With r2SCAN, we obtain for Na2ZrO3 [C2/m] an E_f of -2.8 eV atom⁻¹. Experiment gives Na2ZrO3 (C2/c) a formation enthalpy of -1686 kJ/mol (powder, 298.15 K, hydrofluoric-acid solution calorimetry). With r2SCAN, we obtain for the (112) surface of CoAl6 [Cmcm] (no spin) a surface energy of 1.0 J m-2.